Computed values

Formula, Symmetry, System, Functional, Calculated band gap [eV], measured
FeGe2, "I4/mcm, #140", at 9 GPa, PBEsol+DMFT, 0.00, "FeGe2 (I4/mcm) at ambient pressure: band gap = 0 eV (metallic, no gap)"
ZnTe, "P42/mnm, #136", -, HSE06, 2.24, ZnTe (F-43m): band gap = 2.3 eV (300 K)